First-principles data

When zincblende carborundum is calculated with PBE, the ν$_{VRH}$ is 0.160, the empirical Vickers hardness estimate is 28.23 GPa, the aggregate compressional wave velocity V$_P$ is 12.07 km s⁻¹, the isotropic aggregate V$_S$ is 7.678 km s⁻¹ and the Debye temperature (elastic) is 1148 K. Experimentally, SiC (F-43m) has a Poisson's ratio of 0.16 (β, cubic, polycrystal, chemical vapor deposited), a Vickers hardness of 2500 kgf/mm² (β, pressureless-sintered dense commercial ceramic), a longitudinal speed of sound of 11.2 km/s (cubic) and a Debye temperature of 1200 K (3C, quoted as acoustic-phonon Debye temperature, approximate). Experimentally, SiC (phase not stated) has a transverse speed of sound of 7.3 km/s.
When zincblende beryllium monosulfide [F$\bar{4}$3m] is calculated with PBEsol, the directionally averaged lattice thermal conductivity κ$_L$ at 300 K is 181.6 W/(m·K) and the isotropic average of the lattice thermal conductivity tensor at 300 K in the absence of isotopic disorder is 200.9 W/(m·K).
We ran AM05 on trigonal ordered In$_{0.5}$Al$_{0.5}$N [P3m1] and found that its cell volume per atom is 13 Å³/atom.
We ran PBEsol on tetragonal TaNb$_2$ [I4/mmm] (in the unit cell of TaMo$_2$) and found that its ρ × λ (directional average) is 4.029 10⁻¹⁶ Ω m², its basal-plane ρλ is 3.798 10⁻¹⁶ Ω m², its ρλ along the c-axis is 4.585 10⁻¹⁶ Ω m², its ν$_{VRH}$ is 0.398, its aggregate compressional wave velocity V$_P$ is 5.192 km s⁻¹ and its isotropic aggregate V$_S$ is 2.141 km s⁻¹.
When half-Heusler TiNiGe is calculated with LDA, the c$_{44}$ is 105.0 GPa, the ν$_{VRH}$ is 0.267, the aggregate compressional wave velocity V$_P$ is 6.550 km s⁻¹, the isotropic aggregate V$_S$ is 3.692 km s⁻¹ and the Debye temperature (elastic) is 505.6 K.
We ran PBE on trigonal NiRuAl [P3m1] (in the unit cell of NiCuAl) and found that its electronic DOS in a window of about ±0.2 eV centered on the Fermi energy is 0.872 states/eV per atom and its Fermi-surface average of v$_F$ is 2.542 10⁵ m/s.
When trigonal ordered Cd$_{0.5}$Zn$_{0.5}$S [P3m1] is calculated with PBEsol, the formation energy from the elements is -0.7 eV/atom.
When tetragonal SrAg$_2$Si$_2$ [I4/mmm] is calculated with r²SCAN, the cell volume per atom is 20 Å³/atom. Experimentally, it has a volume of 20.11 Å³/atom (diffraction).
When otavite (CdCO3) [R-3c] (-0.75% uniaxial strain along [0001]) is calculated with HSE06, the calculated bandgap is 4.8 eV.
We ran PBEsol on hcp hafnium metal [P6$_3$/mmc] (shear strain of +4.5% between the [0001] and [11$\bar{2}$0] directions) and found that its λ$_e$-ph is 0.471 and its electron mean free path at 300 K is 4.382 nm. Measurements on unstrained Hf (P63/mmc) find an electron–phonon coupling constant of 0.34 (empirical, from tunnelling, Tc and specific heat).
When rocksalt strontium monoselenide [Fm$\bar{3}$m] (+3% equibiaxial strain in (001)) is calculated with optB88-vdW, the calculated bandgap is 2.2 eV. Experiment gives unstrained SrSe (Fm-3m) a band gap of 3.81 eV (single crystal, optical spectra).
When tetragonal Ga$_2$AlP$_3$ [I$\bar{4}$m2] is calculated with PBEsol, the calculated bandgap is 1.5 eV.
When hexagonal diamond elemental silicon (P = 2 GPa) is calculated with WC, the calculated direct band gap is 1.079 eV. In experiments on Si (phase not stated) at ambient pressure, the smallest direct gap is 3.4 eV (4.2 K, at the Γ point).
When monoclinic LaYCu$_2$O$_4$ [P2/m] is calculated with rSCAN (remark: doubtful), the harmonic average of the effective mass of holes over crystal directions is 1.957 m₀.
When cubic ordered AgBr$_{0.25}$Cl$_{0.75}$ [Pm$\bar{3}$m] is calculated with PBEsol, the density ρ is 6.140 g/cm^3, the average nearest-neighbour interatomic distance is 2.754 Å, the unit-cell edge length a is 5.507 Å, the mean interatomic distance between chlorine and its 6 nearest neighbouring atoms is 2.754 Å and the mean interatomic distance between bromine and its 6 nearest neighbouring atoms is 2.754 Å.
We ran r²SCAN on tetragonal ZrNi$_2$Si$_2$ [I4/mmm] and found that its electronic DOS in a window of about ±0.2 eV centered on the Fermi energy is 0.540 states/eV per atom.
We ran PBEsol on B2 MgLa [Pm-3m] and found that its electron mean free path at 300 K is 3.773 nm.
When cubic C (carbon) [Fd$\bar{3}$m] (ε_[001] = +0.8%, uniaxial) is calculated with PET-OMat-S (machine-learned potential), the directionally averaged lattice thermal conductivity κ$_L$ at 300 K is 2134 W/(m·K), the 300 K lattice thermal conductivity (LTC) transverse to the c axis is 2123 W/(m·K), the κ$_L$,c(300 K) is 2156 W/(m·K) and the isotropic average of the lattice thermal conductivity tensor at 300 K in the absence of isotopic disorder is 3031 W/(m·K). In experiments on unstrained C (diamond, Fd-3m), the thermal conductivity is 2000 W/(m K) and the thermal conductivity is 2000 W/(m K) (type I).
When tetragonal MgGeN$_2$ (magnesium germanium nitride) [I$\bar{4}$2d] is calculated with PBEsol, the unit-cell edge length a is 4.695 Å, the lattice parameter c is 8.533 Å, the density ρ is 4.412 g/cm^3 and the average nearest-neighbour interatomic distance is 1.925 Å. Measurements on MgGeN2 (Pna21) find a density of 4.41 g/cm³ (X-ray density, X-ray powder diffraction).
We ran PBEsol on rock-salt CaS [Fm-3m] (at 2 GPa) and found that its CBM effective mass is 0.39 m₀.
When VGeSi [P4/nmm] is calculated with r²SCAN, the electronic DOS in a window of about ±0.2 eV centered on the Fermi energy is 0.396 states/eV per atom, the arithmetic mean of the Voigt and Reuss shear moduli is 121.1 GPa, the Young's modulus (Voigt–Reuss–Hill average) is 290.3 GPa, the c$_{11}$ is 239.0 GPa, the c$_{12}$ is 153.7 GPa and the c$_{13}$ is 81.45 GPa.
We ran PET-OMAD-S (machine-learned potential) on tetragonal ordered Zr$_{0.5}$Hf$_{0.5}$C [P4/mmm] and found that its bulk modulus K is 224 GPa.
We ran WC on zincblende zinc monoselenide (ε_[001] = +1%, uniaxial) and found that its harmonic average of the effective mass of holes over crystal directions is 0.209 m₀, its E(ε) − E(0) is 0.233 meV/atom and its σ$_{uniaxial}$ (tensile > 0) is 0.418 GPa. Experimentally, unstrained ZnSe (zincblende, F-43m) has a hole mass of 0.6 m_e.
We ran rSCAN on LaZn [Pm-3m] and found that its cell volume per atom is 26 Å³/atom. Experiment gives it a volume of 26.37 Å³/atom (diffraction).
We ran PBEsol on rhombohedral Ga$_2$NP [R3m] (remark: without LO-TO splitting) and found that its top zone-centre optical mode is 561 cm^-1.
When rhombohedral WMoN [R3m] is calculated with LDA, the formation energy from the elements is -0.6 eV/atom.
We ran PBEsol on orthorhombic AgCuAl$_2$ [Pmm2] and found that its frequency of the lowest Γ-point optical mode (negative values denote imaginary frequencies) is 92.85 cm^-1, its λ$_e$-ph is 0.295 and its electron mean free path at 300 K is 17.03 nm.
We ran PBEsol on CaZn2P2 [P-3m1] (at 20 GPa) and found that its calculated bandgap is 0.5 eV.
When AlB2-type yttrium diboride (+0.75% equibiaxial strain in (10$\bar{1}$0)) is calculated with r²SCAN, the electronic DOS in a window of about ±0.2 eV centered on the Fermi energy is 0.291 states/eV per atom, the Fermi-surface average of v$_F$ is 6.474 10⁵ m/s, the E(ε) − E(0) is 1.763 meV/atom and the half-trace of the in-plane stress tensor (compression negative) is 3.046 GPa.
We ran LAK on rhombohedral ZrTiC [R3m] and found that its calculated bandgap is 0.0 eV.
When rock-salt MgSe [Fm-3m] (at 4.5 GPa) is calculated with PBEsol, the bulk modulus K is 83 GPa. Measurements on MgSe (Fm-3m) find a bulk modulus of 62.8 GPa (powder, energy-dispersive X-ray diffraction under pressure).
When ScInN2 [R3m] (at 5 GPa) is calculated with PBEsol, the unit-cell edge length a is 3.453 Å, the lattice parameter c is 16.68 Å, the density ρ is 5.432 g/cm^3, the average nearest-neighbour interatomic distance is 2.082 Å, the shortest N–neighbor distance in the first coordination shell is 2.057 Å and the longest center-to-vertex distance in the N coordination polyhedron is 2.144 Å.